First-principles data

At the PET-MAD-S 1.6 (machine-learned potential) level, BaGeSb [#187] shows a volume of 32.8 Å³/atom. According to TM, Bi2O2Te [I4/mmm] (+1% uniaxial strain along [001]) has a volume of 20.1 Å³/atom. At the rVV10 level, Hf3TaS6TeSe [#8] shows a volume of 23.6 Å³/atom. According to SevenNet-0 (machine-learned potential), ScInN2 [#129] (under biaxial strain of +0.75% in the (001) plane) has a volume of 12.3 Å³/atom. At the DFT-PBEsol level, PdNi2Ge4 [#166] shows a volume of 15.0 Å³/atom. According to MACE-MPA-0 (machine-learned potential), Rh4Ni2AlIn5 [#139] has a volume of 16.0 Å³/atom. At the DFT-r2SCAN level, CsZnSbBr6 [P312] shows a volume of 39.3 Å³/atom. At the DFT-PBEsol level, MnP-type WP [Pnma] (-1% uniaxial strain along [100]) shows a volume of 14.2 Å³/atom. When unstrained WP (Pnma) is measured, the volume is 14.39 Å³/atom (diffraction). According to DFT (LDA), Ga5As2Sb3 [#160] has a volume of 25.6 Å³/atom. At the PET-OMat-S+D3(BJ) (machine-learned potential) level, MgScNO [#123] (at 3 GPa) shows a volume of 10.4 Å³/atom. At the WC level, MgCd3S4 [#215] shows a volume of 24.4 Å³/atom. At the DFT-r2SCAN level, ZrTiAs2 [#164] shows a volume of 19.0 Å³/atom. According to PET-OMAD-S (machine-learned potential), GaAlN2 [#156] (at 9 GPa) has a volume of 10.5 Å³/atom. According to rMS-RPBEl, Zr3N2 [#166] (at 4.5 GPa) has a volume of 14.3 Å³/atom. At the PET-OMat-S+D3(BJ) (machine-learned potential) level, MgCdZn3Se5 [#160] shows a volume of 24.4 Å³/atom. According to r2SCAN+SOC, Sn2GePb5 [Cmm2] has a volume of 37.8 Å³/atom. According to DFT-HSE06, BaZn2Ni [#166] has a volume of 23.1 Å³/atom. At the PET-MAD-S 1.6 (machine-learned potential) level, K3AlP2 [#72] shows a volume of 28.9 Å³/atom. When K3AlP2 (P-1) is measured, the volume is 29.67 Å³/atom (diffraction). According to rev-vdW-DF2, TiTaZn4 [#123] has a volume of 15.0 Å³/atom. At the vdW-DF-C09 level, Ga2Al2Te3S3 [#8] shows a volume of 24.1 Å³/atom. According to DFT-r2SCAN, Zr3TiBi2P2 [#156] has a volume of 21.2 Å³/atom. According to r2SCAN+D3(BJ), Y2CuZnAs2O2 [P-4m2] has a volume of 16.5 Å³/atom. According to DFT-r2SCAN, Zn2InAl3O8 [#166] has a volume of 10.2 Å³/atom. At the DFT-r2SCAN level, RhCo2Al4 [#166] shows a volume of 13.3 Å³/atom.